* TiCo3Al2 intermetallic [P4/mmm]: r2SCAN (remark: doubtful) min. optical phonon freq. at Γ (imag. as negative) 152.0 cm-1
* barium strontium arsenide Ba2SrAs2 [P-3m1]: LDA min. optical phonon freq. at Γ (imag. as negative) 71.08 cm-1
* Ti3In intermetallic [I4/mmm], +1% strain applied along the [001] axis: PBEsol min. optical phonon freq. at Γ (imag. as negative) 133.3 cm-1
* lanthanum cobalt boride LaCo2B2 [I4/mmm], -2% (001) biaxial strain: r2SCAN min. optical phonon freq. at Γ (imag. as negative) 123.0 cm-1, basal-plane resistivity due to electron-phonon scattering at 300 K 23.81 uOhm cm, c-axis electron-phonon resistivity at 300 K 17.11 uOhm cm, λ 0.330, electron MFP at 300 K 7.078 nm; vs experiment: unstrained LaCo2B2 (I4/mmm): resistivity 70 μΩ cm (polycrystal, 300 K, DC four-probe)
* Sr2ScPO6 [I4/mmm], lattice fixed to that of Sr2ScSbO6: r2SCAN min. optical phonon freq. at Γ (imag. as negative) -140.7 cm-1, direction-averaged optical dielectric constant 4.160, static refractive index n(0) averaged over directions 2.039, birefringence Δn (ne − no) -0.004
* Pt4AgTiCu4 [Pmmm], -4.5% biaxial strain in the (100) plane, other dimensions held: EAM (force field) (remark: doubtful: it relaxed to a cell whose proportions differ from the given one's by over 8%) min. optical phonon freq. at Γ (imag. as negative) 34.92 cm-1
* strontium zinc fluoride SrZn2F6 [P-31m], -1% strain applied along the [1-100] axis: PBEsol min. optical phonon freq. at Γ (imag. as negative) 94.22 cm-1, direction-averaged optical dielectric constant 2.320, static refractive index n(0) averaged over directions 1.523
* CuAu-type MgIn: HSE06 min. optical phonon freq. at Γ (imag. as negative) 136.2 cm-1
* cobalt silicide Co3Si [Pm-3m], +1.5% (111) biaxial strain: HSE06 min. optical phonon freq. at Γ (imag. as negative) 173.9 cm-1
* Sr2Au intermetallic [Pnnm], (010) biaxial strain, ε∥ = +2.4%, ε⊥ = 0: r2SCAN min. optical phonon freq. at Γ (imag. as negative) 23.40 cm-1
* Mg2Hg4Se5S [Cm], +1.5% (100) biaxial strain: SevenNet-l3i5 (machine-learned potential) min. optical phonon freq. at Γ (imag. as negative) 25.06 cm-1
* ScRhPt2 intermetallic [P4/mmm], -1% strain applied along the [100] axis: HSE06 min. optical phonon freq. at Γ (imag. as negative) 121.1 cm-1
* BaRh2GeAs [I4mm], +1.5% biaxial strain in the (001) plane: HSE06 min. optical phonon freq. at Γ (imag. as negative) 78.73 cm-1
* CdSnPAs [I212121], +2% biaxial strain in the (100) plane, other dimensions held: r2SCAN min. optical phonon freq. at Γ (imag. as negative) 54.75 cm-1
* AuSn2 intermetallic [R-3m], +0.75% [11-20]/[0001] shear strain: PBEsol min. optical phonon freq. at Γ (imag. as negative) 99.08 cm-1
* cesium rubidium strontium phosphide CsRbSr2P2 [P4mm]: r2SCAN min. optical phonon freq. at Γ (imag. as negative) 30.95 cm-1
* hafnium tin sulfide HfSn3S8 [R-3m]: r2SCAN min. optical phonon freq. at Γ (imag. as negative) 40.47 cm-1, κl,avg (300 K) 3.841 W/m·K, κL perpendicular to c at 300 K 3.431 W/m·K, c-axis phonon thermal conductivity κph at T = 300 K 4.660 W/m·K, isotropic average of the lattice thermal conductivity tensor at 300 K in the absence of isotopic disorder 3.878 W/m·K
* lithium strontium calcium antimonide Li2SrCaSb2 [P-3m1]: PET-MAD-S 1.6 (machine-learned potential) min. optical phonon freq. at Γ (imag. as negative) 81.07 cm-1
* magnesium zinc oxide Mg2ZnO3 [Immm]: PBEsol min. optical phonon freq. at Γ (imag. as negative) 156.5 cm-1, direction-averaged optical dielectric constant 3.866, static refractive index n(0) averaged over directions 1.966
* wurtzite CdS [P6_3mc]: vdW-DF-cx min. optical phonon freq. at Γ (imag. as negative) 29.44 cm-1
* Ag2HgGeS2Se2 [Fmm2]: PET-OMat-S (machine-learned potential) min. optical phonon freq. at Γ (imag. as negative) 20.15 cm-1
* Li2GeSe3 [Imm2]: HSE06 min. optical phonon freq. at Γ (imag. as negative) 53.15 cm-1
* Hg4Zn2S3Se3 [P3m1], -0.75% (0001) biaxial strain: PBEsol min. optical phonon freq. at Γ (imag. as negative) 17.10 cm-1
* bismuth selenide Bi2Se3 [R-3c], lattice fixed to that of Bi2S3: r²SCAN+D4 min. optical phonon freq. at Γ (imag. as negative) 14.42 cm-1